Simulation summary

| Compound | Symmetry | System | Functional | Result | experimental value |
|---|---|---|---|---|---|
| manganese nickel antimonide (Mn4NiSb4) | I4/m, tetragonal | - | r²SCAN | formation energy -0.17 eV/atom | - |
| copper tungsten oxide (CuW2O6) | R32, rhombohedral | - | r²SCAN | density 8.43 g/cm³; energy above competing phases 119 meV/atom; cohesive energy 6.03 eV/atom; states at Fermi level 0.20 per eV per atom | - |
| AlCu2Hf2InPt2 | P-4m2, tetragonal | (100) slab | r²SCAN | surface energy 1.68 J/m2 | - |
| barium cyanamide | R-3m, rhombohedral | - | r²SCAN | volume 20.5 Å³/atom | - |
| RhCu12Ga3 | P4/mmm | - | r²SCAN | bulk modulus 161 GPa | - |
| Pd5Au4In | Cmmm | - | r²SCAN | density 14.53 g/cm³; energy above competing phases 23 meV/atom; cohesive energy 3.89 eV/atom; states at Fermi level 0.41 per eV per atom | - |
| Ba6Na4Rb2Sr3Te12 | P-3m1, trigonal | - | vdW-DF-cx | formation energy -1.49 eV/atom | - |
| Ca2Ni3O8 | C2/m | - | r2SCAN+U | shear modulus 61 GPa; Young's modulus 161 GPa | - |
| hafnium titanium oxide (Hf2TiO6) | P2_1/c, monoclinic | - | r²SCAN | density 8.09 g/cm³; energy above competing phases 27 meV/atom; cohesive energy 7.44 eV/atom | - |
| TbMg | Pm-3m | - | r²SCAN | volume 27.5 Å³/atom | volume 27.35 Å³/atom (diffraction) |
| Tl2WO6 | P321 | - | HSE | computed least direct gap 2.51 eV; density 9.65 g/cm³; energy above competing phases 43 meV/atom | - |
| gallium aluminum oxide (Ga2Al4O9) | P3c1, trigonal | - | r²SCAN | bulk modulus 248 GPa | - |